First-principles data

r2SCANh run on B1 zinc oxide finished: calculated energy band gap = 2.4 eV; vs experiment: ZnO (hexagonal): band gap 3.3 eV (4 K, direct)
r2SCAN run on ZrMnSi2 in Pmn21 finished: calculated energy band gap = 0.0 eV
PBE run on CsCu2Br3 in Cmcm, -3.6% biaxial strain in the (001) plane, other dimensions held finished: calculated energy band gap = 1.8 eV; vs experiment: unstrained CsCu2Br3 (Cmcm): optical gap 3.89 eV (powder, photoluminescence excitation peak at room temperature)
GLLB-SC run on beta-cristobalite silica in I-42d, +1.5% biaxial strain in the (001) plane, other dimensions held finished: calculated energy band gap = 10.0 eV; vs experiment: unstrained SiO2 (amorphous, fused silica): band gap 9.0 eV (298 K)
PBEsol run on Bi4PO4I in C2/m, +0.75% biaxial strain in the (001) plane finished: calculated energy band gap = 0.3 eV
HSE06 run on In6P5As in Pm, +2% biaxial strain in the (001) plane finished: calculated energy band gap = 1.0 eV
PBE run on SrCaHf2O6 in P4/mmm finished: calculated energy band gap = 3.7 eV
HSE06@PBE run on In2GaAl3P6 in Cm, +2% uniaxial strain along [010] finished: calculated energy band gap = 2.1 eV